Simulation summary

Within r²SCANh, TiSiO4 (Cmcm) is found to have a calculated bandgap energy of 2.91 eV.
HfNb5CN5 (P3m1) (at 8 GPa) was studied in DFT (r2SCAN), where its near-Fermi-level density of states (DOS, window half-width ≈ 0.4 eV) equals 0.382 states/eV per atom.
Mn2Fe3Co3 (Pmm2, #25) (+3.6% uniaxial strain along [100]) was studied in MEAM (force field), where its cell volume per atom equals 11.7 Å³ per atom.
Within PBE0@PBE, BaPb2As2O8 (P1, #1) (+1% biaxial strain in the (010) plane) is found to have a calculated Eg^dir of 5.693 eV.
h-BN (P63/mmc) (-4.5% biaxial strain in the (0001) plane) was studied in PBE+rVV10L, where its cell volume per atom equals 8.5 Å³ per atom. As measured, unstrained BN (P63/mmc) has a volume of 9.04 Å³/atom (diffraction).
Within SevenNet-0 (machine-learned potential), Pb2SeTe (Pmc21, #26) is found to have a cell volume per atom of 34.4 Å³ per atom.
AlB3N4 (R3m, #160) (at 1.5 GPa) was studied in r²SCAN+rVV10, where its calculated Eg^dir equals 0.845 eV.
ZrTiSi2 (Pmmn) was studied in DFT-PBE, where its near-Fermi-level density of states (DOS, window half-width ≈ 0.2 eV) equals 0.404 states/eV per atom.
Cs2AgBiBr6 (Fm-3m) was studied in DFT-PBEsol, where its average electron effective mass equals 0.28 m_e.
FeCoB2 (Pmc21, #26) was studied in DFT-PBE, where its formation energy from the elements equals -0.36 eV atom⁻¹.
Within PET-MAD-S 1.6 (machine-learned potential), Pb2CaMoO6 (Fm-3m, #225) is found to have a lowest ω_opt(Γ) (< 0 if imaginary) of -200.4 1/cm.
CO2 (P3121, #152) (at 4 GPa) was studied in DFT-PBEsol, where its enthalpy relative to the P41212 phase equals 72.01 meV atom⁻¹.
Within PBE+D3, SrTl (Pm-3m, #221) is found to have a calculated bandgap energy of 0.00 eV.
Within PBE+SOC, LaIn3 (Pm-3m) (remark: doubtful) is found to have a near-Fermi-level density of states (DOS, window half-width ≈ 0.2 eV) of 0.531 states/eV per atom and an average electron speed at the Fermi level of 5.780 10⁵ m/s.
Cd7SSe2Te4 (Cm) was studied in SevenNet-0 (machine-learned potential), where its arithmetic mean of the Voigt and Reuss shear moduli equals 10.15 GPa, its isotropic Young's modulus in the Voigt–Reuss–Hill (VRH) scheme equals 27.84 GPa, its Poisson's ratio (Voigt–Reuss–Hill average) equals 0.371, its isotropic aggregate VP equals 3.043 km s⁻¹, its transverse elastic wave velocity in the polycrystal equals 1.376 km s⁻¹ and its elastic Debye temperature θD equals 144.2 K.
Bi3FeAl2O9 (P4/mmm, #123) was studied in SCAN, where its near-Fermi-level density of states (DOS, window half-width ≈ 0.4 eV) equals 0.103 states/eV per atom and its spin polarization near the Fermi level equals -21.79 %.
Within SevenNet-l3i5 (machine-learned potential), CoNiGeSi (P21, #4) (+0.8% biaxial strain in the (001) plane) is found to have a strain energy of 0.685 meV atom⁻¹ and a direction-averaged in-plane stress σip (positive for tension) of 1.130 GPa.
WVSi4 (P4/mmm, #123) was studied in DFT-PBE, where its formation energy from the elements equals -0.39 eV atom⁻¹.
Within DFT-PBE, SnSiO4 (Cmmm, #65) (-3% biaxial strain in the (100) plane) is found to have a cell volume per atom of 9.8 Å³ per atom.
Cs2TaBiS6 (Fm-3m, #225) was studied in DFT (r2SCAN), where its near-Fermi-level density of states (DOS, window half-width ≈ 0.2 eV) equals 0.768 states/eV per atom.
Within DFT (r2SCAN), γ-TiAl (P4/mmm, #123) is found to have a near-Fermi-level density of states (DOS, window half-width ≈ 0.2 eV) of 0.781 states/eV per atom and an average electron speed at the Fermi level of 4.154 10⁵ m/s.
LaLuAl2O6 (R3, #146) (+1% biaxial strain in the (0001) plane, other dimensions held) was studied in DFT-PBE, where its average distance from each atom to its closest neighbor equals 2.001 Å, its shortest Al–X distance (X in the first shell) equals 1.914 Å and its first-shell Al bond distance (max.) equals 1.976 Å.
Within SevenNet-l3i5 (machine-learned potential), TiTaC2 (P4/mmm, #123) is found to have an arithmetic mean of the Voigt and Reuss shear moduli of 189.2 GPa, an isotropic Young's modulus in the Voigt–Reuss–Hill (VRH) scheme of 466.7 GPa, a c11 of 529.8 GPa, a c12 of 226.8 GPa, a c13 of 111.0 GPa and a c33 of 667.9 GPa.
Within GW (G0W0 from PBE), BaTeSe (Fmmm, #69) is found to have a calculated bandgap energy of 1.15 eV.